DFT results

Compound & Space group & Case & expt. & Functional & Remark & Result \\
\hline
HfWMo2N4 (hafnium tungsten molybdenum nitride) & C2/m & +1% biaxial strain in the (001) plane & - & SevenNet-l3i5 (machine-learned potential) & - & average volume per atom 10.8 Å³ per atom \\
Zn3CdSn2O8 (zinc cadmium tin oxide) & Pm & - & - & PBEsol0 & - & theoretical band-gap energy 2.94 eV \\
cubic K2MnF6 & - & - & - & HSE06 & - & maximum local spin moment 2.890 Bohr magnetons \\
Ta3Hf4ZrSi8 & Pmm2 & - & - & PBE & - & average volume per atom 17.0 Å³ per atom \\
Cu2PbO2 (copper lead oxide) & C2/c & +3.38% shear strain between [001] and [010] & - & PBEsol & - & ΔE vs. the undeformed cell 1.101 meV atom⁻¹; shear stress τ 0.705 GPa \\
Ga5P3As2 & R3m & - & - & PBEsol+D3(BJ) & - & hole effective mass m_h* harmonically averaged over directions 0.165 mₑ \\
NaAg7O4 (sodium silver oxide) & R-3m & - & - & PBEsol & - & average volume per atom 17.5 Å³ per atom \\
In3GaP4 & R3m & -1.6% biaxial strain in the (0001) plane & - & PBEsol & - & hole effective mass m_h* harmonically averaged over directions 0.146 mₑ; ΔE vs. the undeformed cell 5.767 meV atom⁻¹; mean in-plane stress σ_∥ (positive = tensile) -2.412 GPa \\
GeSi4 & R3m & -1.5% uniaxial strain along [11-20] & - & GFN1-xTB (tight binding) & - & ΔE vs. the undeformed cell 1.921 meV atom⁻¹; stress along the uniaxial loading direction (positive for tension) -1.839 GPa \\
HfSSe & R3m & +2.4% uniaxial strain along [1-100] & - & r2SCAN+D3(BJ) & - & ΔE vs. the undeformed cell 5.315 meV atom⁻¹; stress along the uniaxial loading direction (positive for tension) 3.107 GPa \\
BaSrTi2O6 (barium strontium titanium oxide) & P4/mmm & +2.4% biaxial strain in the (100) plane & - & revPBE & - & ΔE vs. the undeformed cell 13.22 meV atom⁻¹; mean in-plane stress σ_∥ (positive = tensile) 6.613 GPa \\
Na2CdGe & F-43m & on the lattice of Na2CdPb & - & LDA & - & DOS within ~0.2 eV of E_F 0.157 states/eV per atom; average electron speed at the Fermi level 6.363 10⁵ m/s; polycrystalline shear modulus in the Voigt-Reuss-Hill approximation 5.93 GPa; Young's modulus E in the Hill approximation 16.15 GPa; c11 28.96 GPa; c12 14.77 GPa \\
PbBi2Te4 (lead bismuth telluride) & - & nanosheet & - & PBEsol & - & VBM depth below vacuum 5.48 eV \\
Sr4ZrTi3O12 (strontium zirconium titanium oxide) & Pmmm & +0.5% biaxial strain in the (010) plane & - & PBEsol & doubtful & hole effective mass m_h* harmonically averaged over directions 1.216 mₑ \\
h-BN & P63/mmc & at 3 GPa & BN (hexagonal (layered), P63/mmc): smallest direct gap 6.42 eV (film, 300 K, photocurrent excitation spectroscopy) & B3LYP & - & theoretical E_g (direct) 5.042 eV \\
Si7C3Ge4 & R3m & -1% biaxial strain in the (0001) plane & - & PBE & doubtful & ΔE vs. the undeformed cell 1.454 meV atom⁻¹ \\